Calculated properties

With DFT-r2SCAN, we obtain for Ti2VNiIr2Al2 (P-4m2) a mean Bader basin volume (Ti) of 9.2 Å³, a mean Bader basin volume (V) of 11.9 Å³, a mean Bader basin volume (Ni) of 14.3 Å³, a mean Bader basin volume (Ir) of 27.4 Å³ and a mean Bader basin volume (Al) of 6.3 Å³. With DFT-r2SCAN, we obtain for Au2 Mg1 Sr2 (P4/mbm) a resistivity times mean free path along worst axis of 22.3 ×10⁻¹⁶ Ω m². With DFT-r2SCAN, we obtain for ordered BaIn1.5Ga2.5 (P-4m2) a nearest neighbours (Ga–Ga) of 2.69 Å, a nearest neighbours (In–Ga) of 2.72 Å, a nearest neighbours (In–In) of 2.89 Å and a nearest neighbours (Ba–Ga) of 3.51 Å. Calculations on Pd5 Si1 Y1 (P4/mmm) with DFT-r2SCAN (remark: metallic, and in good metals electrons carry most of the heat) yield an electronic thermal conductivity by Wiedemann Franz at 300 K of 120 W/(m K), a bulk over shear modulus of 2.57, a longitudinal sound speed of 4.98 km/s, a transverse sound speed of 2.52 km/s, a mean sound speed of 2.83 km/s, a Debye temperature of 332 K and a minimum lattice thermal conductivity of 0.87 W/(m K). Calculations on TiNiRh4Zn2 (P4/mmm) with DFT-r2SCAN yield a nearest neighbours (Ni–Rh) of 2.57 Å, a nearest neighbours (Rh–Zn) of 2.57 Å and a nearest neighbours (Ti–Rh) of 2.60 Å. With DFT-r2SCAN, we obtain for Nb5 Sb4 (I4/m) a volume of 21.5 Å³/atom. As measured, it has a volume of 21.02 Å³/atom (diffraction). Calculations on Mg1 N4 Re1 Sr2 (P2_1/m) with DFT-r2SCAN yield a sizes of spin moments (with spin-orbit coupling, Re) of 0.22 μB. With DFT-r2SCAN, we obtain for C2 Cr4 Ge1 Zn1 (P-6m2) a states at the Fermi level per eV per atom of its element (Cr 3d) of 0.64, a states at the Fermi level per eV per atom of its element (Zn 3d) of 0.008, a states at the Fermi level per eV per atom of its element (Ge 4s) of 0.042, a states at the Fermi level per eV per atom of its element (Ge 4p) of 0.41 and a states at the Fermi level per eV per atom of its element (C 2p) of 0.088. With DFT-r2SCAN, we obtain for Bi2 Ca1 In1 O6 (R3) an other spins edge below the valence band top of 0.45 eV and an other spins edge above the conduction band bottom of 3.09 eV. Calculations on Bi1 O7 Sr4 (P2_1) with DFT-r2SCAN yield a magnetisation of 0.060 T. Calculations on Bi1 O3 Y3 (C2/m) with DFT-r2SCAN yield an electrons per atom (filled shells, O 2p) of 4.9 and a band centre from the valence band top (filled shells, O 2p) of -5.80 eV. With DFT-r2SCAN, we obtain for Ca3Ni8Ga (R3m) a mean Bader charge (Ca) of 1.25 e, a mean Bader charge (Ni) of -0.48 e and a mean Bader charge (Ga) of 0.11 e. With r2SCAN+U, we obtain for Ce1 K1 O2 (R-3m) a nearest neighbours (Ce–O) of 2.43 Å and a nearest neighbours (K–O) of 2.85 Å. With DFT-r2SCAN, we obtain for BaSrZn2O2Te2 (P3m1) a bulk over shear modulus of 1.98, a longitudinal sound speed of 3.91 km/s, a transverse sound speed of 2.14 km/s, a mean sound speed of 2.39 km/s, a Debye temperature of 244 K and a minimum lattice thermal conductivity of 0.54 W/(m K). Calculations on Ca2 Mg1 O3 (P-3m1) with r2SCAN shifted to the HSE06 gap yield a refractive index at long wavelengths of 1.82, an electronic permittivity of 3.30, a refractive index at 589 nm of 1.84, a birefringence at long wavelengths of 0.003, a birefringence at 589 nm of 0.004 and a Abbe number of 44. With DFT-HSE06, we obtain for Ba2 Ho1 O6 U1 (I4/m) (remark: 4f levels left out) a theoretical band gap of 4.03 eV.